{"compound": "Cd3Zn3C2Te2", "space_group": "Cmm2", "method": "PET-MAD-S 1.6 (machine-learned potential)", "average volume per atom [Å^3/atom]": 20.0}
{"compound": "magnesium germanium arsenide", "space_group": "P3m1", "method": "PBEsol+D3", "average volume per atom [Å^3/atom]": 24.5}
{"compound": "Ge7Si3", "space_group": "R3m", "system": "+4.5% uniaxial strain along [0001]", "method": "DFT (PBE)", "average volume per atom [Å^3/atom]": 23.6}
{"compound": "ScInAl4N6", "space_group": "Cm", "system": "ε_biax = +1.5% in the (001) plane", "method": "CHGNet 0.3.0+D3(BJ) (machine-learned potential)", "average volume per atom [Å^3/atom]": 11.8}
{"compound": "ordered Hf0.375Ti0.625N", "space_group": "Pmmm", "system": "[100] axis strained uniaxially by +1.6%", "method": "DFT (PBE)", "average volume per atom [Å^3/atom]": 10.6}
{"compound": "Pb2GeSe3", "space_group": "P-3m1", "system": "-0.5% biaxial strain in the (10-10) plane", "method": "MACE-MPA-0 (machine-learned potential)", "average volume per atom [Å^3/atom]": 27.4}
{"compound": "NbWMoS6", "space_group": "Cm", "system": "+1% biaxial strain in the (100) plane", "method": "GFN1-xTB (tight binding)", "average volume per atom [Å^3/atom]": 16.8}
{"compound": "Sc3TaO7", "space_group": "C2221", "system": "ε_biax = -2% in the (001) plane", "method": "DFT (PBE)", "average volume per atom [Å^3/atom]": 11.7}
{"compound": "antiperovskite Fe3ZnC", "method": "CHGNet 0.3.0 (machine-learned potential)", "average volume per atom [Å^3/atom]": 10.9}
{"compound": "LaPt3B", "space_group": "P6/mmm", "system": "ε_biax = -1.6% in the (0001) plane", "method": "MACE-MPA-0 (machine-learned potential)", "average volume per atom [Å^3/atom]": 17.0}
{"compound": "InGaPAs", "space_group": "Pmn21", "system": "ε_biax = -2% in the (001) plane", "method": "DFT (PBE)", "average volume per atom [Å^3/atom]": 24.5}
{"compound": "TiRu2Al", "space_group": "P4/mmm", "method": "DFT (LDA)", "average volume per atom [Å^3/atom]": 13.4}
{"compound": "magnesium titanate", "space_group": "C2/m", "system": "ε_biax = +1% in the (001) plane", "method": "DFT (r2SCAN)", "average volume per atom [Å^3/atom]": 10.6, "experiment": "unstrained MgTiO3 (R-3): volume 10.25 Å³/atom (diffraction)"}
{"compound": "GST124", "space_group": "R-3m", "system": "ε_biax = -2.4% in the (0001) plane", "method": "PET-OMat-S (machine-learned potential)", "average volume per atom [Å^3/atom]": 29.7}
{"compound": "Fe3Al", "space_group": "Fm-3m", "system": "at 12 GPa", "method": "DFT (PBE)", "average volume per atom [Å^3/atom]": 11.1}
{"compound": "ordered Mg0.125Zn0.875O", "space_group": "R3m", "system": "ε_biax = -1.5% in the (10-10) plane", "method": "PET-OMAD-S (machine-learned potential)", "average volume per atom [Å^3/atom]": 11.7}
{"compound": "barium triselenide", "space_group": "P-421m", "system": "ε_biax = +0.75% in the (001) plane", "method": "PET-OMAD-S (machine-learned potential)", "average volume per atom [Å^3/atom]": 27.4, "experiment": "unstrained BaSe3 (P-421m): volume 28.15 Å³/atom (diffraction)"}
{"compound": "ScIn2AlO6", "space_group": "R3", "system": "at a pressure of 10 GPa", "method": "DFT (PBEsol)", "average volume per atom [Å^3/atom]": 10.7}
{"compound": "Al7PAs5Sb", "space_group": "R3m", "method": "DFT (PBEsol)", "average volume per atom [Å^3/atom]": 23.4}
{"compound": "aluminate sodalite Ca4Al6O12S", "method": "DFT (PBE)", "average volume per atom [Å^3/atom]": 16.4}
{"compound": "Au2Br3", "space_group": "R-3c", "method": "DFT (PBEsol)", "average volume per atom [Å^3/atom]": 25.2}
{"compound": "zinc blende indium bismuthide", "method": "SevenNet-0 (machine-learned potential)", "average volume per atom [Å^3/atom]": 40.2, "experiment": "InBi (P4/nmm): volume 29.88 Å³/atom (diffraction)"}
{"compound": "CaTiCo10", "space_group": "P6/mmm", "method": "PET-OMat-S (machine-learned potential)", "average volume per atom [Å^3/atom]": 13.1}
{"compound": "B2 AuZn", "space_group": "Pm-3m", "method": "rVV10", "average volume per atom [Å^3/atom]": 16.5, "experiment": "volume 16.23 Å³/atom (diffraction)"}